Calculated properties

ordered Ge₀.₇₅Si₀.₂₅C (space group P6̄m2, #187), +2% uniaxial deformation along [112̄0], cell otherwise fixed | GW (G0W0@r2SCAN) | calculated Eg (direct): 2.066 eV
C6H8N10O10 (space group P-1), at 6 GPa | HISS | calculated Eg (direct): 3.614 eV
Cu₂HgSiS₂TeSe (space group P1, #1), -4.5% (001) biaxial strain, out-of-plane dimension fixed | r2SCANh | calculated Eg (direct): 1.469 eV
Xe (xenon) (space group P6₃/mmc, #194) | HSE06+D3 | calculated Eg (direct): 7.382 eV | E − E_fcc: 0.03 meV atom⁻¹ [measured: Xe (Fm-3m): optical gap 8.36 eV (n=1 exciton in VUV absorption)]